DFT results

Measurements on Nb3Ir (Pm-3n) find a Debye temperature of 377 K (calorimetric, specific heat). Calculations on A15 Nb3Ir with PBEsol yield a longitudinal sound speed of 5.73 km/s, a S-wave velocity VS of 3.04 km/s and a Debye temp. of 392 K. In experiments on Ba2ZrS4 (I4/mmm), a = 4.854, c = 15.911 Å (single crystal, 100 K, single-crystal X-ray diffraction). With r2SCAN0, we obtain for Ruddlesden-Popper Ba2ZrS4 an a of 4.969 Å and a cell parameter along the c axis of 15.786 Å. Experimentally, NaB3O5 (P21/c) has a formation enthalpy of -2299.1 kJ/mol (monoclinic, 298 K). With vdW-DF-cx, we obtain for NaB3O5 in #14 a heat of formation of -2.44 eV/atom. When La2O2Te (I4/mmm) is measured, the volume is 22.13 Å³/atom (diffraction). Calculations on La2O2Te in #139 with PBEsol yield a V/N of 21.6 A^3/atom. With r2SCAN+U with independent particles and r2SCAN+U's gap, we obtain for α′-NaV2O5 (after r2SCAN+U structural relaxation) (remark: at long wavelengths) an optical refractive index of 2.74 and a birefringence of 1.44. In the lab, Zr5Si3 (P63/mcm) shows a volume of 18.71 Å³/atom (diffraction). Calculations on Mn5Si3-type Zr5Si3 with r2SCAN0 yield a V/N of 19.1 A^3/atom. Experimentally, Ba3P3O10Cl (Pca21) has a = 14.277, b = 5.597, c = 14.159 Å (293 K, diffraction, on the paper's own axes). With B3LYP, we obtain for Ba3P3O10Cl in #29 an a of 14.515 Å, a b lattice parameter of 5.699 Å and a cell parameter along the c axis of 14.371 Å. Calculations on rhombohedral CsGeCl3 in R3m with r²SCAN yield a V/N of 32.6 A^3/atom. Measurements on GdPt (Pnma) find a volume of 22.25 Å³/atom (diffraction). With PBE, we obtain for GdPt in #62 a V/N of 22.9 A^3/atom. With PBEsol, we obtain for ScOs2 in #194 a local spin moment on Os of 0.00 μ_B. As measured, ZnGeP2 (I-42d) has a = 5.47, c = 10.73 Å (chalcopyrite). Calculations on chalcopyrite ZnGeP2 in I-42d with AM05 yield an a of 5.433 Å and a cell parameter along the c axis of 10.718 Å. As measured, Bi12TiO20 (I23) has a C11 of 112 GPa (295 K, piezoelectric resonance) and a C12 of 26 GPa (295 K, piezoelectric resonance). With r²SCAN, we obtain for Bi12TiO20 in I23 a G (polycrystalline average) of 31.7 GPa, a Young's modulus (isotropic average) of 81.1 GPa, an aggregate Poisson's ratio of 0.279, an elastic constant C11 of 127 GPa, an elastic constant C12 of 28.5 GPa and an elastic constant C13 of 28.5 GPa. In the lab, NiSe2 (Pa-3) shows a volume of 17.65 Å³/atom (diffraction). With LDA, we obtain for pyrite-type NiSe2 in Pa-3 a V/N of 16.1 A^3/atom. Calculations on pyrochlore Y2Ti2O7 in #227 with PBE+D3 yield a computed smallest direct gap of 2.86 eV. In the lab, In2BP3O12 (P63/m) shows a = 8.17, c = 7.737 Å (293 K, diffraction). Calculations on In2BP3O12 in P63/m with BEEF-vdW yield an a of 8.294 Å and a cell parameter along the c axis of 7.914 Å. With optB86b-vdW, we obtain for Pd(IO3)2 in #61 a computed smallest direct gap of 1.16 eV. Calculations on zircon LuVO4 with PBE+D3 yield a highest zone-center phonon frequency with LO-TO splitting of 944 cm^-1. Experiment gives NaBF4 (Cmcm) a volume of 12.11 Å³/atom (diffraction). Calculations on ferruccite (NaBF4) with HSE06 yield a V/N of 12.3 A^3/atom. Calculations on Cs2CuCl4 in #62 with PBE+D3 yield a heat of formation of -1.50 eV/atom. In the lab, Ba2HgS5 (Pnma) shows a = 12.19, b = 8.677, c = 8.371 Å (293 K, diffraction, on the paper's own axes). With PBE+D3, we obtain for Ba2HgS5 in #62 an a of 12.150 Å, a b lattice parameter of 8.573 Å and a cell parameter along the c axis of 8.311 Å. In experiments on LaAl3 (P63/mmc), a = 6.667, c = 4.616 Å (hexagonal, precipitate in Ti alloy). With rev-vdW-DF2, we obtain for D019 LaAl3 an a of 6.670 Å and a cell parameter along the c axis of 4.598 Å. Calculations on GdScO3 in Pnma with optB86b-vdW (remark: in its own antiferromagnetic order) yield a net spin moment of 0.00 μB/atom. Calculations on RuO2 in Pa-3 with optB86b-vdW yield a net spin moment of 0.00 μB/atom. Calculations on NaH3Se2O6 in #14 with r2SCAN+rVV10 yield a cohesive energy (Ec) of 3.67 eV/atom. With PBE, we obtain for Bi2Mo3O12 in P21/c (remark: it relaxed far from the starting structure) an a of 7.581 Å, a b lattice parameter of 12.081 Å, a cell parameter along the c axis of 11.919 Å and an interaxial angle β of 108.13 deg. As measured, LuN (Fm-3m) has a formation enthalpy of -339 kJ/mol (rock salt). With LAK, we obtain for LuN in Fm-3m a heat of formation of -1.90 eV/atom. In experiments on NaBrO3 (P213), a = 6.707 Å (295 K). With AM05, we obtain for NaBrO3 in #198 an a of 6.789 Å. With r²SCAN, we obtain for Mg7Si4O14(OH)2 in #5 an a of 10.173 Å, a b lattice parameter of 11.580 Å, a cell parameter along the c axis of 5.660 Å and an interaxial angle β of 126.38 deg. Experimentally, Mg (P63/mmc) has a = 3.2, c = 5.2 Å (hcp, 298 K). Calculations on hexagonal close-packed Mg with RPBE yield an a of 3.230 Å and a cell parameter along the c axis of 5.247 Å. With BEEF-vdW, we obtain for 2H-MoSe2 a V/N of 22.5 A^3/atom. With vdW-DF3-opt2, we obtain for inverse Heusler Fe2CoSi a V/N of 10.8 A^3/atom. Experimentally, HgSb4S8 (C2/c) has a static permittivity of 105 (livingstonite, along c, 295 K, at 10 GHz). Calculations on livingstonite (HgSb4S8) with PBE+D3 yield a static relative permittivity of 91.7.